DFT results

compound & space group & system & theory & result & lab value \\
\hline
CN2OS2 & P212121 & - & LAK & calculated smallest direct gap 2.726 eV & - \\
Na2InGaH4 & Amm2 & +2.4% uniaxial strain along [001] & HSE06 hybrid DFT & calculated smallest direct gap 1.452 eV; energy relative to the unstrained cell 1.080 meV/atom; uniaxial stress, positive in tension 0.856 GPa & - \\
monoclinic K2Li2Cd2Se3S & C2 & - & HISS+SOC & calculated smallest direct gap 2.814 eV & - \\
orthorhombic Sr2Mg3O5 & Immm & +1.6% axial strain along [001] at fixed cross-section & rVV10 & calculated smallest direct gap 1.739 eV & - \\
triclinic KGaSiSeS3 & P1 & - & AM05 & calculated smallest direct gap 3.251 eV & - \\
cubic Ba2RhVO6 & Fm-3m & constrained to the Ba2RhNbO6 lattice & TASK & calculated smallest direct gap 0.386 eV & - \\
triclinic Ba4Y3BiO10 & P1 & - & DFT-LDA & calculated smallest direct gap 3.107 eV & - \\
orthorhombic PbCd2Se3 & Imm2 & - & DD-RSH-CAM & calculated smallest direct gap 2.637 eV & - \\
zinc-blende cadmium(II) selenide & F-43m & (111) in-plane biaxial strain of +3% & PBE0 & calculated smallest direct gap 1.664 eV & unstrained CdSe (zincblende, F-43m): band gap = 1.7 eV (300 K) \\
cubic perovskite potassium metatantalate & - & (110) in-plane biaxial strain of -0.75% & HSE06 hybrid DFT & calculated smallest direct gap 4.130 eV & unstrained KTaO3 (Pm-3m): smallest direct gap = 4.35 eV (single crystal, spectroscopic ellipsometry) \\
monoclinic SrSbS2Cl & C2/m & - & WC & calculated smallest direct gap 1.411 eV & - \\
monoclinic ScGe2InSeS4 & Cm & - & M05 & calculated smallest direct gap 2.349 eV & - \\
cubic trilithium nitride & Pm-3m & - & HSE06 hybrid DFT & calculated smallest direct gap 2.571 eV & - \\
orthorhombic Mg3TaN3 & Cmcm & (100) in-plane biaxial strain of +2% & HSE12 & calculated smallest direct gap 0.279 eV & - \\
Ba2CaB2O6 & R-3m & - & HSE06 hybrid DFT & calculated smallest direct gap 6.004 eV & - \\
tetragonal InGa2N3 & I-4m2 & - & HSE06 hybrid DFT & calculated smallest direct gap 1.849 eV & - \\